{"formula": "Ga2PSb", "sg": "R3m", "xc": "LDA", "lattice parameter a [Å]": 4.050, "unit-cell parameter c [Å]": 19.93, "ρ [g cm⁻³]": 5.141, "⟨dNN⟩ [Å]": 2.411, "minimum distance between any two atoms [Å]": 2.331}
{"formula": "In2GaAlO6", "sg": "P-6m2", "case": "Pb replacing In, 1 in every 6 substituted", "xc": "HSE03", "calculated largest eigenvalue gap in the neighborhood of the Fermi level [eV]": 1.257, "calculated occupied-unoccupied gap [eV]": 0.294, "net μ_spin per cell [μB]": 1, "highest spin moment of any atom [μB]": 0.175}
{"formula": "hafnium monosilicide (HfSi)", "case": "(100)-oriented film, thickness ~14 Å, Zr replacing the outermost Hf atoms", "xc": "PBEsol", "WF [eV]": 2.7}
{"formula": "W2Co3Ir", "sg": "R-3m", "xc": "PET-OMat-S (machine-learned potential)", "remark": "doubtful: the cell and its end members may not have kept one structure", "ΔH_mix relative to WCo2 (Fd-3m) and WIr2 (Fd-3m) [meV atom⁻¹]": -66.47}
{"formula": "zinc-blende CdS", "sg": "F-43m", "case": "(110) surface, 14.4 Å film", "expt.": "bulk CdS (sphalerite, F-43m): band gap 2.4 eV", "xc": "HSE06@PBE", "calculated smallest valence-to-conduction band gap at the same k-point [eV]": 2.335}
{"formula": "KSnAs", "sg": "P63mc", "expt.": "optical gap 0.65 eV (from a Tauc plot for an indirect gap, at an unstated temperature, by diffuse reflectance)", "xc": "r²SCAN", "calculated largest eigenvalue gap in the neighborhood of the Fermi level [eV]": 0.663, "calculated occupied-unoccupied gap [eV]": 0.663}
{"formula": "Mg2AsI(11-20) slab", "sg": "R3m", "case": "d_slab = 8.9 Å", "xc": "HSE06@PBE", "calculated electronic band gap [eV]": 2.0}
{"formula": "La3YAl4O12", "sg": "Im-3m", "xc": "MACE-MPA-0 (machine-learned potential)", "V/N [Å3/atom]": 11}
{"formula": "Ru5Rh2", "sg": "C2/m", "xc": "MACE-MPA-0 (machine-learned potential)", "formation energy from the elements [eV/atom]": 0.1}
{"formula": "In3Ga2P2As3", "sg": "R3m", "xc": "PET-OMAD-S (machine-learned potential)", "V/N [Å3/atom]": 25}
{"formula": "Ga4SeS3", "sg": "Imm2", "case": "neutral S-on-Se antisite, 32-atom cell, from the pure elements", "xc": "PBE+D3", "remark": "doubtful: it includes the strain energy of another functional's geometry", "formation enthalpy [eV]": -0.3}
{"formula": "NiCu2(100) slab", "sg": "Immm", "case": "d_slab = 5.0 Å", "xc": "PBEsol", "γ_surf [J/m²]": 2.2}
{"formula": "silver(I) nitrite (AgNO2)", "sg": "Imm2", "case": "neutral O-site vacancy, supercell of 32 atoms", "xc": "rev-vdW-DF2", "net μ_spin per cell [μB]": 2, "highest spin moment of any atom [μB]": 0.650}
{"formula": "Hf2ZrTiO8", "sg": "I-42m", "case": "La replacing Zr, 1 in every 4 substituted", "xc": "PET-OMAD-S (machine-learned potential)", "substitutional energy [eV]": 4.8}
{"formula": "barium iron tantalate (Ba2FeTaO6)", "sg": "P4/mmm", "xc": "WC", "remark": "doubtful", "formation energy from the elements [eV/atom]": -2.7}
{"formula": "Hf3TaTeSe7", "case": "sheet", "xc": "revPBE", "remark": "doubtful", "density of states N(E) averaged over approximately EF ± 0.4 eV [states/eV per atom]": 0.319}
{"formula": "Sb2Se2Te", "sg": "R-3m", "case": "sheet, 3 layers", "xc": "r2SCAN+D3(BJ)", "valence band maximum below the vacuum level [eV]": 5.1}
{"formula": "NiCuAl2", "sg": "P4/mmm", "case": "(110) surface, 10.4 Å film", "xc": "PBE", "γ_surf [J/m²]": 1.3}
{"formula": "tetragonal WO3", "sg": "P4/ncc", "case": "(100) surface, 10.5 Å film", "expt.": "WO3 (P21/c): electron affinity 6.4 eV", "xc": "PBE", "CBM depth below vacuum [eV]": 7.0}
{"formula": "InScAl2O6", "sg": "P21/c", "xc": "LDA", "remark": "doubtful: it includes the strain energy of another functional's geometry", "formation energy from the elements [eV/atom]": -3.0}
{"formula": "TiSnP2N6", "sg": "Imm2", "xc": "PBE", "remark": "doubtful", "static dielectric constant": 15}
{"formula": "dicobalt germanide (Co2Ge)", "sg": "Pnma", "case": "(010)-oriented surface, d_slab = 3.8 Å", "xc": "PET-OMat-S (machine-learned potential)", "γ_surf [J/m²]": 1.5}
{"formula": "SnSi3CGe3", "sg": "Cm", "xc": "BLYP", "remark": "doubtful: it includes the strain energy of another functional's geometry", "formation energy from the elements [eV/atom]": 0.3}
{"formula": "TaWSe4", "sg": "Cm", "case": "atomically thin sheet, thickness 1 layer", "xc": "PBE+D3(BJ)", "formation energy from the elements [eV/atom]": -0.5}
{"formula": "BaSrSi4", "sg": "I-4m2", "case": "neutral Si-site vacancy (site 1 of 2), supercell of 30 atoms", "xc": "vdW-DF2", "density of states N(E) averaged over approximately EF ± 0.4 eV [states/eV per atom]": 0.344}
{"formula": "zinc-blende CdTe", "sg": "F-43m", "expt.": "a = 6.481 Å (zincblende, 298 K)", "xc": "LDA", "lattice parameter a [Å]": 6.422}
{"formula": "NbSbI", "sg": "P-6m2", "xc": "rev-vdW-DF2", "lattice parameter a [Å]": 3.468, "unit-cell parameter c [Å]": 14.66}
{"formula": "Sc2YN3(110) slab", "sg": "I4/mmm", "case": "d_slab = 4.6 Å", "xc": "PBE", "remark": "doubtful: it includes the strain energy of another functional's geometry", "γ_surf [J/m²]": 1.0}
{"formula": "silicon(IV) oxide (SiO2)", "sg": "R32", "case": "Sb replacing Si, 1 in every 9 substituted", "xc": "PBE", "net μ_spin per cell [μB]": 1.001, "highest spin moment of any atom [μB]": 0.215}
{"formula": "silver gallium disulfide (AgGaS2)", "case": "(110)-oriented film, roughly 8 angstroms thick, using the ordered phase's crystallographic axes", "xc": "LDA", "CBM depth below vacuum [eV]": 4.7}
{"formula": "MgAg2Al", "sg": "Fm-3m", "xc": "PBE", "density of states N(E) averaged over approximately EF ± 0.2 eV [states/eV per atom]": 0.214, "average Fermi velocity [10⁵ m/s]": 13.02}
{"formula": "w-boron nitride(11-20) slab", "case": "d_slab = 7.6 Å", "expt.": "BN (cubic, F-43m): electron affinity -0.3 eV", "xc": "PBE", "CBM depth below vacuum [eV]": 2.6}